[GGA-PBEsol] GaAl2BSb4 in P3m1, Zn_Al defect (site 1 of 2), 1-in-8 replacement: length of lattice vector a = 4.142 Å, unit-cell edge length c = 13.98 Å, mean distance between the dopant and its 4 nearest neighbours = 2.561 Å, ΔV/V (per-atom volumes) = -0.893 %
[GGA-PBEsol] insizwaite (PtBi2): length of lattice vector a = 6.722 Å; vs measured: a = 6.696 Å (cubic beta phase, single crystal, X-ray diffraction)
[GGA-PBE] hexagonal WC, B_C defect, (0001)-oriented, in-plane biaxial strain of -3%, 1 of 18 sites doped: length of lattice vector a = 2.836 Å, unit-cell edge length c = 2.890 Å, mean distance between the dopant and its 6 nearest neighbours = 2.198 Å, ΔV/V (per-atom volumes) = 0.305 %
[rev-vdW-DF2] BAs in P3m1: length of lattice vector a = 3.388 Å, unit-cell edge length c = 7.372 Å, D_calc = 3.885 g/cm³, average distance from each atom to its closest neighbor = 1.956 Å, mean interlayer distance = 3.686 Å; vs measured: BAs (F-43m): density 5.22 g/cm³